First-principles data

In3Ga2P5 (space group I-4m2), +1.2% uniaxial strain along [100] / GFN1-xTB (tight binding) / volume: 24.7 Å³ per atom
Sn3SiGe2 (space group Imm2), +2% biaxial strain in the (001) plane / LDA / volume: 27.3 Å³ per atom
LiFeC2O6 (space group R32) / PET-OMat-S (machine-learned potential) / volume: 10.1 Å³ per atom
KNb4O5F (space group P4/mmm) / PET-OMat-S (machine-learned potential) / volume: 13.7 Å³ per atom [expt.: volume 13.15 Å³/atom (diffraction)]
Ta5C6 (space group P63/mcm) / PET-OMAD-S (machine-learned potential) / volume: 11.6 Å³ per atom
α-quartz SiO2 (space group P3221), -1.2% biaxial strain in the (0001) plane / non-SCC DFTB (tight binding) / volume: 12.0 Å³ per atom [expt.: unstrained SiO2 (P3221): volume 13.03 Å³/atom (diffraction)]
La4Ga2N5 (space group C2/m) / PET-OMat-S (machine-learned potential) / volume: 18.0 Å³ per atom
Al2SeS (space group P-6m2) / PBE+D3(BJ) / volume: 22.9 Å³ per atom